Computed values

At the LDA level, Cs$_{3}$HBr$_{2}$ (P$\bar{6}$m2, hexagonal) shows a C33 of 38.46 GPa, a C44 of 6.61 GPa, a Poisson's ratio from the Hill-averaged bulk and shear moduli of 0.349, an isotropic aggregate V$_{P}$ of 2.322 km s⁻¹, a shear sound speed (polycrystalline) of 1.119 km s⁻¹ and a Debye temperature from elastic constants of 110.9 K.
According to PBE, ordered LiTa$_{0.5}$Nb$_{0.5}$O$_{3}$ (P4mm, tetragonal) has a C33 of 131.2 GPa and a C44 of 38.45 GPa.
According to PBE, ordered ZrCoAs$_{0.5}$Sb$_{0.5}$ (R3m, rhombohedral) has a C33 of 238.8 GPa and a C44 of 83.82 GPa.
According to LDA, lonsdaleite silicon has a C33 of 222.8 GPa, a C44 of 50.34 GPa, a Poisson's ratio from the Hill-averaged bulk and shear moduli of 0.227, a Vickers hardness predicted by an empirical model of 9.773 GPa, an isotropic aggregate V$_{P}$ of 8.763 km s⁻¹ and a shear sound speed (polycrystalline) of 5.210 km s⁻¹. In experiments on Si (Fd-3m), the Poisson's ratio is 0.22 (298 K), the Vickers hardness is 11.7 GPa (175 g load), the longitudinal speed of sound is 9.04 km/s and the transverse speed of sound is 5.32 km/s (298 K, quasi-isotropic).
According to PBE+D3(BJ), CdI2-type hafnium diselenide has a C33 of 46.12 GPa and a C44 of 14.13 GPa.
According to optB88-vdW, CuAu-type BiNa has a C33 of 45.89 GPa, a C44 of 11.02 GPa, a Poisson's ratio from the Hill-averaged bulk and shear moduli of 0.282, an isotropic aggregate V$_{P}$ of 2.728 km s⁻¹, a shear sound speed (polycrystalline) of 1.502 km s⁻¹ and a Debye temperature from elastic constants of 162.1 K. Measurements on it find a Debye temperature of 140 K (tetragonal, calorimetric, low-temperature heat capacity).
At the PBEsol level, ordered In$_{0.5}$Al$_{0.5}$N (P4/mmm, tetragonal) shows a C33 of 338.5 GPa and a C44 of 174.8 GPa.
At the PBE level, C40 vanadium disilicide (P6$_{4}$22, hexagonal) shows a C33 of 438.0 GPa and a C44 of 134.3 GPa. In experiments on VSi2 (P6422), the C33 is 422.3 GPa (experimental value quoted from Chu et al. 1996) and the C44 is 135.7 GPa (experimental value quoted from Chu et al. 1996).
At the PBE level, YScPb (I4/mmm) shows a C33 of 140.2 GPa and a C44 of 29.66 GPa.
According to LDA, ordered Mg$_{0.5}$Hg$_{0.5}$Se (P$\bar{4}$m2, tetragonal) has a C33 of 62.92 GPa, a C44 of 19.00 GPa, a Poisson's ratio from the Hill-averaged bulk and shear moduli of 0.387, an isotropic aggregate V$_{P}$ of 3.540 km s⁻¹, a shear sound speed (polycrystalline) of 1.518 km s⁻¹ and a Debye temperature from elastic constants of 170.5 K.
According to PBEsol, Ni$_{4}$Nb (I4/m, tetragonal) has a C33 of 299.8 GPa, a C44 of 118.4 GPa, a Poisson's ratio from the Hill-averaged bulk and shear moduli of 0.343, an isotropic aggregate V$_{P}$ of 6.002 km s⁻¹, a shear sound speed (polycrystalline) of 2.938 km s⁻¹ and a Debye temperature from elastic constants of 433.9 K.
At the PBE level, ordered Zn$_{2}$Ge$_{0.5}$Si$_{0.5}$O$_{4}$ (I$\bar{4}$, tetragonal) shows a C33 of 160.5 GPa, a C44 of 60.71 GPa, a Poisson's ratio from the Hill-averaged bulk and shear moduli of 0.346, an isotropic aggregate V$_{P}$ of 6.120 km s⁻¹, a shear sound speed (polycrystalline) of 2.969 km s⁻¹ and a Debye temperature from elastic constants of 431.9 K.
At the PBE level, Zn2SSe (P3m1) shows a C33 of 122.9 GPa, a C44 of 24.43 GPa, a Poisson's ratio from the Hill-averaged bulk and shear moduli of 0.297, an isotropic aggregate V$_{P}$ of 4.704 km s⁻¹, a shear sound speed (polycrystalline) of 2.526 km s⁻¹ and a Debye temperature from elastic constants of 300.2 K.
According to PBEsol, Al$_{2}$GaAsSb$_{2}$ (P3m1, trigonal) has a C33 of 114.0 GPa and a C44 of 28.76 GPa.
At the LDA level, matlockite-type bismuth oxide iodide shows a C33 of 30.70 GPa, a C44 of 13.63 GPa and a Poisson's ratio from the Hill-averaged bulk and shear moduli of 0.251.
At the PBE level, ordered Sc$_{0.8}$Al$_{0.2}$N (R$\bar{3}$m, rhombohedral) shows a C33 of 444.8 GPa, a C44 of 137.9 GPa, a Poisson's ratio from the Hill-averaged bulk and shear moduli of 0.214, an isotropic aggregate V$_{P}$ of 9.748 km s⁻¹, a shear sound speed (polycrystalline) of 5.883 km s⁻¹ and a Debye temperature from elastic constants of 872.8 K.
At the PBEsol+D3 level, ordered GaTe$_{0.5}$Se$_{0.5}$ (P3m1, trigonal) shows a C33 of 33.92 GPa and a C44 of 11.83 GPa.
At the LDA level, anti-Ruddlesden–Popper Ca$_{4}$As$_{2}$O (I4/mmm, tetragonal) shows a C33 of 127.1 GPa, a C44 of 41.62 GPa, a Poisson's ratio from the Hill-averaged bulk and shear moduli of 0.207, an isotropic aggregate V$_{P}$ of 5.991 km s⁻¹, a shear sound speed (polycrystalline) of 3.640 km s⁻¹ and a Debye temperature from elastic constants of 430.2 K.
According to r2SCAN, La2O3 (P-4m2) has a C33 of 161.4 GPa, a C44 of 23.16 GPa, a Poisson's ratio from the Hill-averaged bulk and shear moduli of 0.324, an isotropic aggregate V$_{P}$ of 5.024 km s⁻¹, a shear sound speed (polycrystalline) of 2.562 km s⁻¹ and a Debye temperature from elastic constants of 322.0 K. As measured, La2O3 (P-3m1) has a Debye temperature of 433 K.
According to PBEsol, cinnabar-type mercury telluride has a C33 of 56.31 GPa, a C44 of 18.32 GPa, a Poisson's ratio from the Hill-averaged bulk and shear moduli of 0.296, an isotropic aggregate V$_{P}$ of 2.379 km s⁻¹, a shear sound speed (polycrystalline) of 1.281 km s⁻¹ and a Debye temperature from elastic constants of 137.2 K. As measured, HgTe (F-43m) has a Poisson's ratio of 0.35 (290 K, Hill average from single-crystal stiffnesses) and a longitudinal speed of sound of 2.76 km/s (298 K). As measured, HgTe (sphalerite, F-43m) has a Debye temperature of 142 K (0 K).
According to PBEsol, ZrSn3Te8 (R-3m) has a C33 of 35.87 GPa and a C44 of 6.59 GPa.
At the r2SCAN level, RbPb2AsBr2 (P-6m2) shows a C33 of 57.56 GPa, a C44 of 18.20 GPa, a Poisson's ratio from the Hill-averaged bulk and shear moduli of 0.304, an isotropic aggregate V$_{P}$ of 2.795 km s⁻¹, a shear sound speed (polycrystalline) of 1.482 km s⁻¹ and a Debye temperature from elastic constants of 152.6 K.
According to PBEsol, C$_{4}$Si (R$\bar{3}$m, rhombohedral) has a C33 of 830.2 GPa, a C44 of 245.6 GPa, a Poisson's ratio from the Hill-averaged bulk and shear moduli of 0.153, a Vickers hardness predicted by an empirical model of 40.96 GPa, an isotropic aggregate V$_{P}$ of 14.04 km s⁻¹ and a shear sound speed (polycrystalline) of 8.985 km s⁻¹.
At the PBE+D3(BJ)-ATM level, Ba2HfZrO6 (P4/mmm) shows a C33 of 314.1 GPa and a C44 of 87.76 GPa.
According to PBEsol, Sc$_{2}$O$_{3}$ (scandia) (R$\bar{3}$, rhombohedral) has a C33 of 205.8 GPa, a C44 of 68.30 GPa, a Poisson's ratio from the Hill-averaged bulk and shear moduli of 0.264, an isotropic aggregate V$_{P}$ of 8.337 km s⁻¹, a shear sound speed (polycrystalline) of 4.720 km s⁻¹ and a Debye temperature from elastic constants of 680.0 K. In experiments on Sc2O3 (Ia-3), the Poisson's ratio is 0.288 (polycrystal, 99.8% dense, ultrasonic pulse-echo), the longitudinal speed of sound is 8.8 km/s (at room temperature, by ultrasonic pulse-echo, on a polycrystal) and the transverse speed of sound is 4.8 km/s (at room temperature, by ultrasonic pulse-echo, on a polycrystal).
According to PBE, NbSiC$_{2}$ (P3m1, trigonal) has a C33 of 373.6 GPa and a C44 of 39.07 GPa.
According to r2SCAN, CaMgHf2P4 (P4/mmm) has a C33 of 253.9 GPa, a C44 of 54.85 GPa, a Poisson's ratio from the Hill-averaged bulk and shear moduli of 0.233, an isotropic aggregate V$_{P}$ of 5.741 km s⁻¹, a shear sound speed (polycrystalline) of 3.388 km s⁻¹ and a Debye temperature from elastic constants of 416.5 K.
According to PBEsol, w-BN (P63mc) has a C33 of 1046 GPa, a C44 of 333.2 GPa, a Poisson's ratio from the Hill-averaged bulk and shear moduli of 0.121, a Vickers hardness predicted by an empirical model of 58.78 GPa, an isotropic aggregate V$_{P}$ of 16.06 km s⁻¹ and a shear sound speed (polycrystalline) of 10.54 km s⁻¹. As measured, it has a Knoop hardness of 3400 kgf/mm², or 33.34 GPa (wurtzite), a longitudinal speed of sound of 16000 m/s (wurtzite, orientational average, inelastic X-ray scattering) and a transverse speed of sound of 11450 m/s, or 11.45 km/s (wurtzite, orientational average, inelastic X-ray scattering). As measured, BN (cubic, F-43m) has a Poisson's ratio of 0.15.
At the PBE level, WC-type niobium nitride (P$\bar{6}$m2, hexagonal) (on the lattice of WN) shows a C33 of 839.2 GPa, a C44 of 255.5 GPa, a Poisson's ratio from the Hill-averaged bulk and shear moduli of 0.240, an isotropic aggregate V$_{P}$ of 9.198 km s⁻¹, a shear sound speed (polycrystalline) of 5.378 km s⁻¹ and a Debye temperature from elastic constants of 815.1 K. Experiment gives unstrained NbN (hexagonal epsilon-NbN, P63/mmc) a Poisson's ratio of 0.272 (ceramic, 300 K, ultrasonic interferometry), a longitudinal speed of sound of 8.77 km/s (ceramic, 300 K, ultrasonic interferometry) and a transverse speed of sound of 4.91 km/s (ceramic, 300 K, ultrasonic interferometry). Experiment gives unstrained NbN (phase not stated) a Debye temperature of 309 K.
At the PBEsol level, Ca3MgO4 (P4/mmm) shows a C33 of 236.5 GPa, a C44 of 83.50 GPa, a Poisson's ratio from the Hill-averaged bulk and shear moduli of 0.216, an isotropic aggregate V$_{P}$ of 8.241 km s⁻¹, a shear sound speed (polycrystalline) of 4.961 km s⁻¹ and a Debye temperature from elastic constants of 700.8 K.
At the PBEsol level, ordered Al$_{0.5}$Ga$_{0.5}$N (P4/mmm, tetragonal) shows a C33 of 398.4 GPa, a C44 of 254.4 GPa, a Poisson's ratio from the Hill-averaged bulk and shear moduli of 0.203, an isotropic aggregate V$_{P}$ of 9.200 km s⁻¹, a shear sound speed (polycrystalline) of 5.614 km s⁻¹ and a Debye temperature from elastic constants of 891.8 K.
At the PBEsol level, NbHfSr$_{2}$O$_{6}$ (P4/mmm, tetragonal) (on the lattice of Ba2HfNbO6) shows a C33 of 302.9 GPa and a C44 of 64.33 GPa.